Computed values

anti-CdCl2-type caesium oxide in R-3m by hybrid DFT (HSE06) => calculated minimum vertical gap between the valence and conduction bands 2.92 eV; vs measured: smallest direct gap = 2.2 eV (powder, 4.2 K, optical absorption)
trigonal PbZnTe₂ in P3m1 by r2SCAN+rVV10 => formation enthalpy -0.4 eV atom⁻¹
ScPd5H4 in C2 by DFT-PBEsol => ρ(300 K) for 8 nm × 8 nm wire 30.5 μΩ·cm
orthorhombic Mg₂AuAl₃ in Cmcm by DFT (r2SCAN) => integrated solar absorptance A_sol of an optically flat surface 21 %, localized surface plasmon resonance quality factor −ε1/ε2 at 300 nm 1.88, reflectance R at λ = 300 nm 76 %, visible light transmittance of a film 10 nm thick 15 %, difference in reflectivity between polarization directions at a wavelength of 300 nm 4 points, intermediate principal plasma energy normalized to the largest 0.95
rhombohedral HfZrN₂ in R-3m by DFT (r2SCAN) => calculated density 10.48 g/cm^3, formation energy with respect to competing phases 51 meV per atom, DOS at EF 0.30 per eV per atom
PoTe in P4/mmm by r2SCAN+rVV10 => magnetic moment per atom 0.0 Bohr magnetons per atom
tetragonal W₂Si in I4/mcm by DFT (r2SCAN) => formation energy with respect to competing phases 21 meV per atom, DOS at EF 0.54 per eV per atom
tetragonal Tm₂AgIn in P4/mmm by DFT-PBEsol => mean linear thermal expansion coefficient at 300 K (full QHA, PBEsol) 14.2 ppm/K
trigonal Ba₂GaSi₃ in P3m1 by DFT (r2SCAN) => magnetic moment per atom 0.0 Bohr magnetons per atom
orthorhombic antimony selenoiodide in Pnma, gap: HSE06, wavelength: 589, thickness: 100 by PBE+D3 with independent particles and HSE06's gap => IPA optical dielectric constant 11.93
cubic CaPdTe in F-43m by DFT (r2SCAN) => ε∞ 11.00
orthorhombic bismuth selenoiodide in Pnma by derived from perturbation theory for the dielectric response (r2SCAN) => maximum refractive index n over all polarization directions 3.37, ⟨Z*⟩(Bi) 4.19 e
monoclinic arsenic(III) sulfide in C2 by r2SCAN+D4 => V/N 24 Å^3/atom; vs measured: As2S3 (P21/c): volume = 23.14 Å³/atom (diffraction)
trigonal LiCu₅Br₆ in P3m1 by hybrid DFT (HSE06) => calculated minimum vertical gap between the valence and conduction bands 2.72 eV
KBi(IO3)4 in P21212 by hybrid DFT (HSE06) => calculated minimum vertical gap between the valence and conduction bands 4.10 eV, calculated Eg (with SOC) 3.68 eV
tetragonal CaAl₄ in I4/mmm by DFT (r2SCAN) => minimum over directions of the r2SCAN phonon-limited resistivity ρ at 300 K 18.42 μΩ·cm
rhombohedral H₃B₃O₃ in R3 by r2SCAN+rVV10 => V/N 11 Å^3/atom
hexagonal Hf₃Zr₃PdBi₂ in P-62m by DFT (r2SCAN) => calculated density 11.02 g/cm^3, formation energy with respect to competing phases -13 meV per atom, atomisation energy per atom 5.42 eV atom⁻¹, DOS at EF 0.58 per eV per atom
cubic K₂TlAsS₃ in P2₁3 by r2SCAN+rVV10 => formation enthalpy -0.9 eV atom⁻¹
rhombohedral strontium orthoborate in R-3c by r2SCAN+rVV10 with independent particles and HSE06's gap, at 589 nm => birefringence at 589 nm (if below the direct band gap) 0.088, index of refraction at λ = 589 nm (if hν is below the direct bandgap) 1.72
InS in P42/m by hybrid DFT (HSE06) => formation energy with respect to competing phases 41 meV per atom
tetragonal SeBr₂Cl₂ in I-42m by r2SCAN+rVV10 with independent particles and HSE06's gap => IPA optical dielectric constant 5.51, Abbe's number 8.2, polarization anisotropy of the absorption onset 0.00 eV, linear absorption coefficient at a wavelength of 589 nm 0.00 per μm
tetragonal LiNi₂FeO₄ in I4/mmm by hybrid DFT (HSE06) => maximum local magnetic moment 4.00 μB, magnetic polarization J 0.00 T, energetic preference for ferromagnetism over the lowest-lying alternative ordering -116 meV per magnetic atom
HgInCl4 in P-1 by hybrid DFT (HSE06) => calculated minimum vertical gap between the valence and conduction bands 3.85 eV
Cs4Au7Sn2 in R-3m by DFT (r2SCAN) => magnetic moment per atom 0.0 Bohr magnetons per atom
monoclinic Ac₂MgZrO₆ in P2₁/m by DFT (r2SCAN) => V/N 14 Å^3/atom
tetragonal MgIr₅Zn₂B₂ in P4/mbm by DFT (r2SCAN) => calculated density 14.69 g/cm^3, formation energy with respect to competing phases 172 meV per atom, atomisation energy per atom 5.50 eV atom⁻¹, DOS at EF 0.28 per eV per atom
orthorhombic RbCuO in Pnma by hybrid DFT (HSE06) => calculated band gap 2.5 eV
monoclinic dipotassium tellurate in C2/c, temperature: 300 by Boltzmann equation in PET-MAD, on a structure that the potential relaxed and DFT didn't => average lattice thermal conductivity at 300 K from the Boltzmann transport equation with a machine-learned potential 2.33 W/(m·K), phonon thermal conductivity in the direction of highest conductivity at 300 K from Boltzmann transport calculations with an ML potential 3.56 W/(m·K), lowest principal lattice thermal conductivity (LTC) at 300 K from a phonon BTE calculation with a machine learning potential (MLP) 1.64 W/(m·K), lattice thermal conductivity anisotropy ratio κ_max/κ_min at 300 K (BTE, machine-learned potential) 2.17, MLIP-BTE average κ_lat at 300 K with no isotope scattering 2.34 W/(m·K), average phonon linewidth-to-frequency ratio at 300 K from the Boltzmann transport equation with a machine-learned interatomic potential 3.1 %
tetragonal Rb₂SbCl₅ in I4mm by DFT (r2SCAN) => ε∞ 2.92
tetragonal ReAl in P4/nmm by r2SCAN, from the optical spectrum => ωp,intra 2.09 eV
triclinic Ba₂Nb₃SbO₁₂ in P1 by DFT (r2SCAN) => magnetic moment per atom 0.0 Bohr magnetons per atom